* orthorhombic strontium stannate [Pnma]: r2SCAN meta-GGA volume 13 Å³ per atom [experiment: volume 13.07 Å³/atom (diffraction)]
* LiSc₂I₂Br [I4/mmm]: r²SCAN+rVV10 volume 26 Å³ per atom
* NdMn₆Ge₆ [P6/mmm]: r2SCAN meta-GGA volume 15 Å³ per atom
* Co₃NiPt₅ [I4mm]: r2SCAN meta-GGA volume 14 Å³ per atom
* KCu3Zr2O6 [C2/m]: r2SCAN meta-GGA volume 15 Å³ per atom
* Mn₃Pd₂ [Cmcm]: r²SCAN+rVV10 volume 15 Å³ per atom
* GdPd₁₅Se₃₁Cl [P1]: r²SCAN+rVV10 volume 22 Å³ per atom
* TaSeCl [F-43m]: vdW-DF-cx volume 22 Å³ per atom